Computed values

crystal & space group & case & functional & remark & result & lab value \\
\hline
Ru$_4$CaB$_4$ & P4$_2$/n & - & r2SCAN & - & density ρ 7.30 g cm⁻³; E$_{coh}$ 6.19 eV atom⁻¹; total DOS at the Fermi energy 0.81 per eV per atom & - \\
Ni$_2$ScSi$_2$ & I4/mmm & - & r2SCAN & - & formation energy -0.81 eV atom⁻¹ & - \\
Pt$_2$GdB & P6$_2$22 & - & r2SCAN & - & formation energy -1.05 eV atom⁻¹ & - \\
cotunnite-type SrH$_2$ & - & - & r2SCAN & - & density ρ 3.34 g cm⁻³; E$_{coh}$ 2.82 eV atom⁻¹ & density 3.27 g/cm³ (distorted PbCl2 type), cohesive energy 2.69 eV per atom \\
Sc$_3$SeI$_7$ & P3m1 & - & r²SCAN+rVV10 & - & density ρ 4.73 g cm⁻³; energy above the convex hull of competing phases 21 meV atom⁻¹; E$_{coh}$ 3.82 eV atom⁻¹ & - \\
PdPbF$_6$ & R$\bar{3}$ & - & PBEsol & - & formation energy -1.73 eV atom⁻¹ & - \\
RbGe2 & P63/mmc & - & r2SCAN & - & volume 29.4 Å³/atom & - \\
Ti$_2$BiNaO$_6$ & Fm$\bar{3}$m & - & r2SCAN & - & formation energy -2.55 eV atom⁻¹ & - \\
CuTbAs$_2$ & P4/nmm & - & PBE & - & density ρ 8.13 g cm⁻³; energy above the convex hull of competing phases -43 meV atom⁻¹; total DOS at the Fermi energy 0.25 per eV per atom & - \\
GaCsH$_4$ & Pnma & - & PBEsol, at 300 K with vibrations & - & PBEsol volume at 300 K including vibrational effects 19.79 Å³/atom & - \\
CdCu$_6$O$_8$ & Fm$\bar{3}$m & - & r2SCAN & the magnetic order is undecided & site magnetic moment (max.) 0.35 Bohr magnetons; saturation magnetization 0.08 T; magnitude of the spin polarisation P at the Fermi energy 19 %; lowest energy among non-FM spin configurations, referenced to FM -6 meV per magnetic atom & - \\
NbCuK$_2$S$_4$ & Fddd & - & r²SCANh & - & volume 26.5 Å³/atom & volume 26.50 Å³/atom (diffraction) \\
ZnAu$_2$Y$_2$ & Immm & - & r2SCAN & - & formation energy -0.72 eV atom⁻¹ & - \\
AgLiF$_4$ & C2/m & nonmagnetic calculation & r2SCAN & - & volume 12.2 Å³/atom & - \\
VAg$_3$O$_4$ & C2/c & - & r2SCAN & - & formation energy -1.23 eV atom⁻¹ & - \\
TlMnO2 & C2/m & - & r²SCAN+U+rVV10 & - & formation energy -1.46 eV atom⁻¹ & - \\
Cs2UTiSe6 & P-3m1 & - & r2SCAN & - & volume 33.3 Å³/atom & - \\
Ir$_3$Y$_5$ & P6$_3$/mcm & - & r2SCAN & - & magnetic moment per atom 0.00 μB per atom & - \\
BaAg$_2$GeS$_4$ & I$\bar{4}$2m & - & HSE06 & - & magnetic moment per atom 0.00 μB per atom & - \\
CuKSe & P6$_3$/mmc & - & r²SCAN+rVV10 & - & G 27 GPa; elastic modulus 67 GPa & - \\
FeCsO$_2$ & Ima2 & - & PBE & - & formation energy -1.49 eV atom⁻¹ & - \\
RbAu2Br6Cl & P-1 & - & r²SCAN+rVV10 & - & calculated VBM–CBM gap 0.93 eV & - \\
TiTh$_2$GeO$_8$ & I$\bar{4}$m2 & - & r2SCAN & - & density ρ 6.73 g cm⁻³; energy above the convex hull of competing phases 16 meV atom⁻¹; E$_{coh}$ 6.97 eV atom⁻¹ & - \\
CoNbP & Pnma & - & r2SCAN & - & density ρ 7.99 g cm⁻³; E$_{coh}$ 5.73 eV atom⁻¹; total DOS at the Fermi energy 0.44 per eV per atom & - \\
TcNb$_2$ & I4/mmm & - & r2SCAN & - & formation energy -0.32 eV atom⁻¹ & - \\
Lu$_2$H$_2$TeSe & P3m1 & - & vdW-DF-cx & - & volume 16.5 Å³/atom & - \\
Mg2ZnP2 & P-3m1 & - & r²SCAN+rVV10 & - & formation energy -0.63 eV atom⁻¹ & - \\
ordered LiSr$_{0.5}$Ca$_{1.5}$ & P6/mmm & - & r2SCAN & - & formation energy 0.12 eV atom⁻¹ & - \\
FeCuF$_5$ & P$\bar{1}$ & - & r2SCAN & - & formation energy -2.24 eV atom⁻¹ & - \\
V$_4$KO$_{10}$ & C2/m & - & r²SCAN+U & - & formation energy -2.38 eV atom⁻¹ & - \\
Ga$_9$Gd$_2$ & P$\bar{6}$2m & - & r2SCAN & - & density ρ 7.18 g cm⁻³; E$_{coh}$ 3.40 eV atom⁻¹; total DOS at the Fermi energy 0.30 per eV per atom & - \\
InZn$_2$LiSe$_4$ & Pc & - & the Wannier-Mott model (on r²SCAN's masses and permittivity) & - & calculated electron–hole binding energy counted in the optical gap E$_{opt}$ 0.05 eV & - \\